PBE predicts that trigonal Li2BrCl (space group P-3m1) ((3+3) SL) has a volume of 19.0 Å³/atom. vdW-DF predicts that CsCl-type AgLi has a volume of 16.7 Å³/atom. In experiments on AgLi (Pm-3m), the volume is 15.90 Å³/atom (diffraction). PBE gives hexagonal Mo2ZrHfN4 (space group P-6m2) ((1+1) SL) a volume of 11.1 Å³/atom. MACE-MPA-0 (machine-learned potential) gives monoclinic Nb2VTaC2N2 (space group Pm) ((1+1) SL) a volume of 10.8 Å³/atom. PBEsol gives rhombohedral LaAlO3 a volume of 10.8 Å³/atom. As measured, it has a volume of 10.85 Å³/atom (diffraction). PET-MAD-S 1.6+D3(BJ) (machine-learned potential) gives rocksalt SrS a volume of 27.2 Å³/atom. In the lab, SrS (Fm-3m) shows a volume of 27.26 Å³/atom (diffraction). PBE gives hexagonal MoTiSi2 (space group P-6m2) a volume of 15.0 Å³/atom. PBEsol predicts that orthorhombic InZr (space group Pnma) has a volume of 22.6 Å³/atom.